Calculated properties

2H graphite (carbon), 2D form, 5 layers; MS2; E_vac − E_F 4.10 eV; vs experimental value: C (P63/mmc): work function 4.8 eV (film, 7 layers, Kelvin probe force microscopy in ultra-high vacuum)
CoAg(101̄0) slab (R3̄m, rhombohedral), 3.9 Å film; PBEsol; surface energy 1.51 J m⁻²
β-trisilicon tetranitride, C_N (site 1 of 2), 1 in 16; PBEsol; computed maximum bandgap in the neighbourhood of the Fermi energy 3.004 eV; computed HOMO-LUMO gap 0.379 eV; vs experimental value: undoped Si3N4 (amorphous): band gap 5.0 eV (approximate value)
In₃GaTe₂Se₂ (P3m1, trigonal), Te_Se⁰ (site 1 of 2), 32-atom cell, from the pure elements; PBE+D3(BJ) (remark: doubtful); E_form 0.44 eV